Simulation summary

Formula; Space group; Case; Theory; Remark; Result; measured
LaSeF; P63/mmc, hexagonal; -; PBEsol; -; volume per atom 20.4 Å³/atom; -
HfSi4C5; R3m, rhombohedral; -; LAK; doubtful; directionally averaged hole effective mass (harmonic mean) 0.764 m_e; -
SrSe2; Pnnm, orthorhombic; -; HSE06; -; "density 4.041 g cm⁻³; mean nearest-neighbour distance 2.622 angstrom; lattice constant a 5.680 angstrom; lattice constant b 7.429 angstrom; length of lattice vector c 4.782 angstrom; ⟨d_NN⟩ (Sr site, 6-fold coordination) 3.138 angstrom"; -
NaLi2Rh3S6; R-3; +1.6% uniaxial strain along [0001]; HSE06; -; "directionally averaged hole effective mass (harmonic mean) 1.507 m_e; E_strain 1.069 meV atom⁻¹; uniaxial stress (tension positive) 1.305 GPa"; -
ZrCo5; F-43m; -2.4% uniaxial strain along [111]; LDA; -; "density of electronic states g(E) within roughly 0.2 eV on either side of the Fermi level 1.419 states/eV per atom; spin polarization near E_F -63.88 %; highest spin moment of any atom 1.625 μ_B; magnetocrystalline anisotropy K per atom (K > 0 for an easy axis) -0.029 meV atom⁻¹; K_MCA (> 0 for an easy axis) -0.399 MJ/m³; orbital moment m_orb of the most strongly magnetic element 0.071 μ_B"; -
W3MoSe2Te6; P3m1; -; PBEsol+DMFT; -; "largest paramagnetic-state d-shell local moment at long times 0.020 μ_B; maximum short-time (τ = 0) d-shell moment 1.776 μ_B"; -
CoGaAl; P42/mmc, tetragonal; +2% uniaxial strain parallel to [001]; HSE06; -; density of electronic states g(E) within roughly 0.2 eV on either side of the Fermi level 0.318 states/eV per atom; -
Ta3TiC2Si2; P3m1, trigonal; -; rMS-RPBEl; -; volume per atom 13.5 Å³/atom; -
parawollastonite-type CdSiO3; -; +2% [010] uniaxial strain, lateral dimensions fixed; HSE06; doubtful; directionally averaged hole effective mass (harmonic mean) 3.054 m_e; -
Cs2SnBr4I2; I4/mmm, tetragonal; -; r²SCAN; -; "density 4.406 g cm⁻³; mean nearest-neighbour distance 2.988 angstrom; lattice constant a 8.087 angstrom; length of lattice vector c 11.04 angstrom; mean first-shell distance ⟨R⟩ for the Br site 2.647 angstrom"; -
ordered Mg0.5Zn0.5O; P3m1, trigonal; +3% [11-20] uniaxial strain, lateral dimensions fixed; PBEsol; -; electron effective mass 0.24 m_e; -
bcc W; -; -; SCAN+rVV10; -; volume per atom 15.6 Å³/atom; volume 15.85 Å³/atom (298 K, diffraction)
Zr4V5; I4/mmm; spins ferromagnetic; PBEsol; -; "density of electronic states g(E) within roughly 0.4 eV on either side of the Fermi level 1.543 states/eV per atom; spin polarization near E_F -1.24 %"; -
NaBiW2O8; C2/m; -; HSE06; -; calculated E_g 4.24 eV; NaBiW2O8 (alloy, I41/a): band gap 3.5 eV (300 K, optical transmission)
Sb3AsS3; P21/m; -; PET-MAD-S 1.6 (machine-learned potential); -; volume per atom 27.2 Å³/atom; -
Ti5In3; Cmmm; -; r²SCAN; -; calculated E_g 0.00 eV; -
Ta7Pt6; R-3m, rhombohedral; -1.5% uniaxial strain parallel to [11-20]; EAM (force field); -; "E_strain 1.730 meV atom⁻¹; uniaxial stress (tension positive) -2.108 GPa"; -
Cs2AuBi; Cmcm, orthorhombic; (100) biaxial strain, ε = +3%; MACE-MPA-0 (machine-learned potential); -; volume per atom 47.8 Å³/atom; -
Ga3Al5N7P; P3m1, trigonal; -; PBEsol; -; density of electronic states g(E) within roughly 0.4 eV on either side of the Fermi level 0.066 states/eV per atom; -
Rb2LiAuH6; I4/mmm; -; PET-MAD-S 1.6 (machine-learned potential); -; "Hill shear modulus 13.61 GPa; isotropic Young's modulus in the Voigt–Reuss–Hill (VRH) scheme 31.79 GPa; single-crystal elastic constant C11 32.83 GPa; single-crystal elastic constant C12 5.71 GPa; single-crystal elastic constant C13 8.83 GPa; single-crystal elastic constant C33 31.22 GPa"; -
Nb3GeO6; P6322, hexagonal; (0001) biaxial strain, ε = +1.6%; SevenNet-l3i5 (machine-learned potential); -; volume per atom 14.1 Å³/atom; -
Mg2Pt9Ru; P4/mmm, tetragonal; -; rev-vdW-DF2; -; E_form -0.38 eV atom⁻¹; -
Ga2Al5P4Bi3; R3m, rhombohedral; -; PBEsol; -; "density of electronic states g(E) within roughly 0.4 eV on either side of the Fermi level 0.144 states/eV per atom; Hill shear modulus 28.31 GPa; isotropic Young's modulus in the Voigt–Reuss–Hill (VRH) scheme 73.15 GPa; single-crystal elastic constant C11 98.57 GPa; single-crystal elastic constant C12 40.56 GPa; single-crystal elastic constant C13 32.61 GPa"; -
YNaSn2S4; P2/m, monoclinic; -; PBEsol; -; calculated E_g 0.66 eV; -
Ce2Li2O2TeS; Imma, orthorhombic; -; SOGGA; -; volume per atom 17.8 Å³/atom; -
CuAg; Pmma, orthorhombic; -; EAM (force field); without LO-TO splitting; highest-frequency Γ mode without LO–TO splitting 204 cm⁻¹; -
hcp Ta; -; -; WC; doubtful; average v_F 4.537 10⁵ m/s; -
Pd6AuCu; P4/mmm, tetragonal; -1.2% uniaxial strain parallel to [001]; HSE06; -; calculated E_g 0.00 eV; -
DyRu2Si2; I4/mmm, tetragonal; -; PBEsol+DMFT; -; "largest paramagnetic-state d-shell local moment at long times 0.068 μ_B; maximum short-time (τ = 0) d-shell moment 1.423 μ_B; quasiparticle mass renormalization 1.074"; -
InSbSe2; P4/mmm; -; PBEsol; -; E_form -0.27 eV atom⁻¹; -
ordered Mg1.5Hg0.5Ag; P4/mmm, tetragonal; -; r²SCAN; -; density of electronic states g(E) within roughly 0.2 eV on either side of the Fermi level 0.280 states/eV per atom; -
ordered In0.8Ga0.2N; I4/m, tetragonal; -1.6% uniaxial strain parallel to [100]; r²SCAN; -; calculated smallest direct gap 1.418 eV; In0.8Ga0.2N (alloy, P63mc): band gap 0.98 eV (film, 10 K, photoluminescence)